Computed values

Within r2SCAN, Sc₂Ga₂AlN₅ (scandium gallium aluminum nitride) (space group R3m, #160) is found to have a volume of 12.4 Å³/atom.
Within PET-OMAD-S (machine-learned potential), Ti3Ir2Pt (space group P4/mmm) is found to have a volume of 14.8 Å³/atom.
Within SevenNet-0 (machine-learned potential), Pt2AgAu (space group P2/m) is found to have a volume of 16.6 Å³/atom.
wurtz-kesterite Ag₂ZnSiS₄ (under uniaxial strain of -2% in the [001] direction) was studied in r2SCAN, where its volume equals 20.7 Å³/atom.
alpha-cristobalite gallium phosphate was studied in r²SCAN-L, where its volume equals 13.7 Å³/atom. Experiment gives it a volume of 13.89 Å³/atom (diffraction).
KAlSeTe (space group I212121) (+1.2% uniaxial strain along [010]) was studied in PBEsol+D3(BJ) (remark: doubtful: it relaxed to a cell whose proportions differ from the given one's by over 8%), where its volume equals 29.7 Å³/atom.
the Ti-Ni compound TiNi₂ (space group Fd3̄m, #227) (under uniaxial strain of +1.6% in the [001] direction) was studied in LDA, where its volume equals 11.8 Å³/atom.
Within PET-OMAD-S (machine-learned potential), Cu₂ZnGeTe₄ (space group I4̄, #82) is found to have a volume of 26.8 Å³/atom.
NaRbAu2 (space group P4/mmm) was studied in r2SCAN, where its volume equals 27.2 Å³/atom.
Within PBEsol, Sn4O2F2IBr (space group Cmm2) is found to have a volume of 20.7 Å³/atom.
galena (lead sulfide) (+1% equibiaxial strain in (111)) was studied in PET-OMAD-S (machine-learned potential), where its volume equals 25.9 Å³/atom. In the lab, unstrained PbS (Fm-3m) shows a volume of 25.98 Å³/atom (200 K, diffraction).
InCuOS (space group R3̄m, #166) was studied in PBEsol, where its volume equals 14.4 Å³/atom.
Within MACE-MPA-0+D3(BJ) (machine-learned potential), 2H-tungsten disulfide (under uniaxial strain of -1% in the [11̄00] direction) is found to have a volume of 17.8 Å³/atom. As measured, unstrained WS2 (P63/mmc) has a volume of 17.68 Å³/atom (diffraction).
Within PBEsol, the Hf-Ti-Mo-Pd compound HfTiMoPd (space group P4mm, #99) is found to have a volume of 16.5 Å³/atom.
SrZn₂P (strontium zinc phosphide) (space group I4̄m2, #119) was studied in r2SCAN, where its volume equals 21.8 Å³/atom.
Sr₄Te₃ (strontium telluride) (space group R3̄m, #166) was studied in r2SCAN, where its volume equals 41.5 Å³/atom.
TaPt₂S₃Se₃ (space group P3m1, #156) (under uniaxial strain of -1.6% in the [11̄00] direction) was studied in rVV10, where its volume equals 21.2 Å³/atom.
Within MACE-MPA-0 (machine-learned potential), gamma-silicon nitride (+1% equibiaxial strain in (111)) is found to have a volume of 8.7 Å³/atom. In experiments on unstrained Si3N4 (P63/m), the volume is 10.39 Å³/atom (150 K, diffraction).
Within PBEsol, T′-phase lanthanum cuprate is found to have a volume of 14.0 Å³/atom. As measured, La2CuO4 (Cmce) has a volume of 13.58 Å³/atom (diffraction).
Within mBEEF, TiSnO4 (space group I-4m2) (+3% biaxial strain in the (001) plane) is found to have a volume of 13.0 Å³/atom.
Within r2SCAN, Gd₂BiO₂ (gadolinium bismuth oxide) (space group I4/mmm, #139) (under uniaxial strain of +1% in the [001] direction) is found to have a volume of 21.0 Å³/atom.
Within r2SCAN, YCuBC (space group P4/nmm) is found to have a volume of 12.6 Å³/atom.
GaB₄P₅ (space group R3m, #160) was studied in PBEsol, where its volume equals 13.0 Å³/atom.
Rh₃P₃ICl₅ (space group P31m, #157) was studied in r²SCAN+D3(BJ), where its volume equals 21.0 Å³/atom.